DFT results

Compound, Symmetry, System, Theory, Remark, Result, experiment
rock-salt BaSe, -, under an applied pressure of 0.5 GPa, LAK, without LO-TO splitting, top zone-centre optical mode 109 cm-1, BaSe (Fm-3m) at ambient pressure: highest zone-centre phonon 100 cm⁻¹ (infrared reflection TO mode)
Zr2TiSnS8, C2/m, -, PET-MAD-S 1.6 (machine-learned potential), -, lowest q = 0 optical phonon frequency ν_opt (minus sign if imaginary) 55.18 cm-1, -
CoMnAsCl, "P3m1, #156", under an applied pressure of 4 GPa, PBEsol, -, a 3.303 Å; ρ_calc 6.622 g/cm³; mean NN distance 2.361 Å; avg. NN distance at the Cl site (6 neighbors) 2.511 Å, -
HfZrO4, "P21/c, #14", "ε_[001] = -2.25%, uniaxial", PBE0@PBE, -, calculated energy gap 6.45 eV, -
Ga2Cd2O5, "P-3m1, #164", under an applied pressure of 4 GPa, rev-vdW-DF2, -, lowest q = 0 optical phonon frequency ν_opt (minus sign if imaginary) 47.48 cm-1, -
brookite TiO2, Pbca, -1% uniaxial strain along [010], Buckingham (force field), -, cell volume per atom 10.5 A^3/atom, unstrained TiO2 (Pbca): volume 10.72 Å³/atom (diffraction)
V2Ti2BaO9, "Pmmn, #59", -, PBE+U, -, a 3.817 Å; lattice constant b 14.61 Å; c 6.377 Å, -
SrTl2, P63/mmc, -, MACE-MPA-0 (machine-learned potential), -, cell volume per atom 32.2 A^3/atom, volume 30.53 Å³/atom (diffraction)
AuCu2Ag, "P3m1, #156", (10-10) in-plane biaxial strain of +2.4%, EAM (force field), -, cell volume per atom 15.0 A^3/atom, -
KMnF3, P4/mmm, -, rSCAN, -, max. atomic spin moment m_s 4.597 Bohr magnetons, "KMnF3 (Pnma): ordered moment 4.8 μB (for Mn, give or take 0.2, at 10 K, by neutron diffraction, on a powder)"
AlGaInAs3, "P1, #1", -, PET-OMAD-S (machine-learned potential), -, heat of formation -0.30 eV per atom, -
Sn2Nb, "Fddd, #70", "[001] axis strained by +2.4%, remaining dimensions unchanged", PBEsol, -, mean NN distance 2.886 Å; distance from niobium to the closest atom in its first coordination shell 2.829 Å; longest Nb bond length in the first coordination shell 2.976 Å, -
SnSiC2, "P63mc, #186", "ε_[11-20] = -0.75%, uniaxial", SevenNet-l3i5 (machine-learned potential), -, cell volume per atom 13.2 A^3/atom, -
TaAgO3, "R-3c, #167", "ε_[1-100] = +4.5%, uniaxial", LDA, doubtful, directionally averaged hole effective mass (harmonic mean) 1.601 m_e, -
AgCl, P63mc, -, GFN1-xTB (tight binding), -, elastic constant C33 55.42 GPa; elastic constant C44 4.86 GPa, -
AgCu2In, Pm, -, PBE+D3(BJ), -, heat of formation 0.05 eV per atom, -
CoNi2Cu4, Imm2, +1.5% uniaxial strain along [010], EAM (force field), -, energy relative to the unstrained structure 0.809 meV per atom; uniaxial stress σ (positive in tension) 1.482 GPa, -
Cs3KAg2Bi2, Pm, -, HSE06@PBE, -, calculated energy gap 1.22 eV, -
BaSc2HfO6, R32, -, r2SCAN, -, effective mass of electrons 0.54 m_e, -
Li5Mg7Fe4, R3m, -, PBE, -, heat of formation 0.23 eV per atom, -
TiAl2, Cmmm, -, r2SCAN, -, cell volume per atom 15.7 A^3/atom, volume 16.09 Å³/atom (diffraction)
spinel Ni3O4, -, (001) in-plane biaxial strain of +1%, PBEsol, -, ρ_calc 6.168 g/cm³; mean NN distance 1.893 Å; distance from oxygen to the closest atom in its first coordination shell 1.883 Å; longest O bond length in the first coordination shell 1.932 Å; (001) out-of-plane strain -1.324 %, -
In2PAs, "P-4m2, #115", -, LDA, -, lowest q = 0 optical phonon frequency ν_opt (minus sign if imaginary) 55.99 cm-1, -
SnSi3Ge4, "Amm2, #38", under +3.6% shear between [100] and [001], GFN1-xTB (tight binding), -, energy relative to the unstrained structure 3.489 meV per atom; shear stress component 1.302 GPa, -
Al4S3Se3, "P2/m, #10", -, PBE+D3(BJ), doubtful, directionally averaged hole effective mass (harmonic mean) 0.571 m_e, -
GeAs2S2Te2, Imm2, -, HSE06, -, calculated energy gap 0.00 eV, -
Ta2O5, "Pmm2, #25", (001) in-plane biaxial strain of +2%, PBE, -, longest Ta bond length in the first coordination shell 2.583 Å; (001) out-of-plane strain -1.083 %, -
PdK2Cl4, "P4/mmm, #123", (001) in-plane biaxial strain of +1.5%, HSE06@PBE, -, calculated energy gap 2.96 eV, "unstrained PdK2Cl4 (P4/mmm): optical gap 1.83 eV (single crystal, 8 K, optical absorption)"
BAl3P2As2, "P3m1, #156", -, optB88-vdW, -, lowest q = 0 optical phonon frequency ν_opt (minus sign if imaginary) 68.92 cm-1, -
TiPb2TaO6, Fm-3m, -, PBEsol, -, "near-Fermi-level density of states (DOS, window half-width ≈ 0.2 eV) 0.295 states/eV per atom", -
Hf2AlLiO6, "Pmm2, #25", -, r2SCAN, doubtful: two programs disagree under PBEsol, directionally averaged hole effective mass (harmonic mean) 1.798 m_e, -
MgMnF4, Cmmm, +3% uniaxial strain along [010], RPBE, -, net magnetic moment μ 0.83 μB/atom, -